Calculated properties

[LDA] In1 O4 Ta1 (space group Cmmm) (remark: without LO-TO splitting): highest Γ-point phonon frequency = 814 1/cm; vs experiment: In1 O4 Ta1 (P2/c): highest zone-centre phonon 829 cm⁻¹ (powder, Raman scattering)
[PET-OMat-S (machine-learned potential)] SrAg4Sb2 (space group R-3m): average volume per atom = 24.0 Å³ per atom; vs experiment: volume 23.19 Å³/atom (295 K, diffraction)
[HLE17] Br5 Fr2 Mo1 O1 (space group I4mm), with the lattice vectors of Fr2MoOCl5: magnetic moment per atom = 0.11 μ_B/atom
[WC] Ga3 Mg2 Ru1 (space group R-3m), (0001) plane strained biaxially by -3%: DOS near EF (about ±0.2 eV) = 0.366 states/eV per atom, elastic strain energy = 18.32 meV atom⁻¹, mean in-plane stress σ∥ (positive = tensile) = -6.247 GPa
[PBEsol+D3(BJ)] MgCdSi2Sb2P2 (space group C2): formation energy from the elements = -0.05 eV/atom
[r2SCAN] Zn2GeO4 (space group Imma): average volume per atom = 10.5 Å³ per atom; vs experiment: Zn2GeO4 (R-3): volume 13.41 Å³/atom (diffraction)
[GFN1-xTB (tight binding)] Cu2ZnCl4 (space group P-42m): CBM effective mass = 0.63 m_0
[WC] cubic GaN, strained +2.4% in shear between [110] and [001]: calculated direct band gap = 1.501 eV; vs experiment: unstrained GaN (zincblende, F-43m): band gap 3.28 eV
[LDA] Mo4 Nb1 Si1 (space group Amm2), +1% strain applied along the [001] axis: DOS near EF (about ±0.2 eV) = 0.830 states/eV per atom
[r2SCAN+D3(BJ)] As2 Ge1 Sn1 Te4 Ti4 (space group I-42m) (remark: without LO-TO splitting): highest Γ-point phonon frequency = 273 1/cm
[SevenNet-0 (machine-learned potential)] Ag1 La3 Y2 (space group P4/mmm) (remark: without LO-TO splitting): highest Γ-point phonon frequency = 99 1/cm
[optPBE-vdW] As1 P1 S4 Y6 (space group C2/m): average volume per atom = 22.2 Å³ per atom
[LDA] NaPbTeF (space group P4/nmm), at 6 GPa: calculated direct band gap = 1.525 eV
[PBEsol] Cu1 Pt2 Y1 (space group I4/mmm): average volume per atom = 16.5 Å³ per atom
[DSH] In1 Na3 P2 (space group Ibam), -3% (001) biaxial strain, out-of-plane dimension fixed: calculated direct band gap = 1.965 eV; vs experiment: unstrained In1 Na3 P2 (P21/c): band gap 1.37 eV (powder, UV-Vis reflectance)
[HSE06] As2 Ga5 N3 (space group R3m): average volume per atom = 15.5 Å³ per atom
[HSE06] Ca1 Fe1 Pt1 Si2 (space group I-4m2): average volume per atom = 16.0 Å³ per atom
[HSE06] Au1 Sr1 Zn3 (space group I4mm): calculated electronic band gap = 0.00 eV
[LDA] Hf1 O3 Zn1 (space group R3c): average volume per atom = 11.1 Å³ per atom
[HSE06] B2 N1 P1 (space group R3m), (10-10) plane strained biaxially by +1.5%: calculated direct band gap = 2.085 eV, elastic strain energy = 6.954 meV atom⁻¹, mean in-plane stress σ∥ (positive = tensile) = 8.569 GPa
[HSE06] chalcopyrite CuGaSe2 (space group I-42d), -1.6% strain applied along the [100] axis: calculated direct band gap = 1.379 eV, elastic strain energy = 0.952 meV atom⁻¹, uniaxial tensile stress (negative in compression) = -0.848 GPa; vs experiment: unstrained CuGaSe2 (chalcopyrite, I-42d): band gap 1.67 eV
[r2SCAN] Be1 Se2 Te3 Zn4 (space group Cm), at 2 GPa: lowest ω_opt(Γ) (< 0 if imaginary) = 47.70 1/cm, average ε∞ = 7.167, direction-averaged n(0) = 2.677
[LDA] Sc2BiSbSe4Te2 (space group Cm) (remark: doubtful): CBM effective mass = 0.78 m_0
[LDA] Hg1 Mg3 Te4 (space group Pm), with the lattice vectors of Cd3HgTe4: calculated electronic band gap = 0.89 eV